Computed values

According to SevenNet-l3i5 (machine-learned potential), Ag2InGaO4 [P2/m] (1 + 1 superlattice) has a volume of 14 Å³ per atom.

At the optPBE-vdW level, NbCd3 [Pm-3m] shows a volume of 20 Å³ per atom. As measured, NbCd3 (Pm-3m) has a volume of 18.72 Å³/atom (diffraction).

At the HISS level, rhombohedral AlZn<sub>2</sub>Ca<sub>4</sub> [R-3m] shows a volume of 29 Å³ per atom.

At the HSE03 level, tetragonal ZnPd<sub>4</sub>Sr<sub>2</sub>Ge<sub>3</sub> [P-4m2] shows a volume of 20 Å³ per atom.

At the DFT (PBEsol) level, tetragonal FeCoYGe<sub>2</sub> [I-4m2] shows a volume of 15 Å³ per atom.

According to DFT (PBEsol), orthorhombic Cu<sub>4</sub>AgCoTa<sub>2</sub> [Pmm2] (1 + 1 superlattice) has a volume of 13 Å³ per atom.

According to HSE06+D3, rhombohedral TiSeHBr [R3m] has a volume of 17 Å³ per atom.

According to DFT (PBEsol), Gd2BiO2 [I4/mmm] has a volume of 20 Å³ per atom.

According to DFT (PBEsol), TiCo2As2 [P-3m1] has a volume of 14 Å³ per atom.

At the SCAN+rVV10 level, tetragonal K<sub>2</sub>BrCl [P4/nmm] (2 + 2 superlattice) shows a volume of 33 Å³ per atom.

At the DFT (PBEsol) level, hcp elemental silver shows a volume of 17 Å³ per atom. In the lab, it shows a volume of 17.81 Å³/atom (diffraction).

According to DFT (PBEsol), orthorhombic LaTeO [Cmce] has a volume of 23 Å³ per atom.

According to r2SCAN meta-GGA, monoclinic SnY<sub>2</sub>Ge [C2/m] (4 + 4 superlattice) has a volume of 25 Å³ per atom.

At the PET-OMAD-S (machine-learned potential) level, Ta4Pt4SiGe3 [Pm] shows a volume of 16 Å³ per atom.

At the HSE06 hybrid DFT level, hexagonal LuY [P-6m2] (1 + 1 superlattice) shows a volume of 32 Å³ per atom.

At the r2SCAN meta-GGA level, orthorhombic InCdSr<sub>4</sub>Si<sub>2</sub> [Pmm2] (1 + 1 superlattice) shows a volume of 32 Å³ per atom.

At the PET-OMat-S (machine-learned potential) level, HfZr3Ti3In [P-6m2] (1 + 1 superlattice) shows a volume of 21 Å³ per atom.

At the SevenNet-l3i5 (machine-learned potential) level, LiRuNiGa [F-43m] shows a volume of 13 Å³ per atom.

According to MACE-MPA-0 (machine-learned potential), orthorhombic MgAsP [I2<sub>1</sub>2<sub>1</sub>2<sub>1</sub>] (1 + 1 superlattice) has a volume of 23 Å³ per atom.

At the HSE06 hybrid DFT level, tetragonal In<sub>3</sub>P<sub>2</sub>As [I-4m2] shows a volume of 27 Å³ per atom.

At the PET-OMAD-S (machine-learned potential) level, rhombohedral zinc carbodiimide (ZnCN<sub>2</sub>) [R-3m] shows a volume of 11 Å³ per atom. When ZnCN2 (I-42d) is measured, the volume is 13.16 Å³/atom (293 K, diffraction).

According to DFT (PBEsol), monoclinic Pb<sub>2</sub>Pd<sub>2</sub>SeS [Pc] (2 + 2 superlattice) has a volume of 21 Å³ per atom.

At the HSE12 level, MgLaGa4 [F-43m] shows a volume of 21 Å³ per atom.

At the DFT (PBEsol) level, trigonal Ni<sub>2</sub>SrBaS<sub>6</sub> [P-3m1] (2 + 2 superlattice) shows a volume of 20 Å³ per atom.

At the DFT (PBEsol) level, hexagonal Co<sub>2</sub>Cr<sub>2</sub>SiGe [P-6m2] (3 + 3 superlattice) shows a volume of 11 Å³ per atom.

According to DFT (PBEsol), monoclinic TiKO<sub>3</sub> [C2/m] has a volume of 12 Å³ per atom.

According to DFT (PBEsol), SrNiS3 [P63/mmc] has a volume of 19 Å³ per atom.

According to GAM, galena (lead sulphide) has a volume of 29 Å³ per atom. In experiments on it, the volume is 26.06 Å³/atom (250 K, diffraction).

At the DFT (PBEsol) level, CrB-type YGe shows a volume of 22 Å³ per atom.

At the DFT (PBEsol) level, monoclinic Sc<sub>6</sub>BC [P2/c] (2 + 2 superlattice) shows a volume of 20 Å³ per atom.

According to DFT (PBEsol), Li2TaNbFe2Sn2 [Pmn21] (2 + 2 superlattice) has a volume of 14 Å³ per atom.

According to SevenNet-l3i5 (machine-learned potential), NbZn2Tl [P4/mmm] has a volume of 18 Å³ per atom.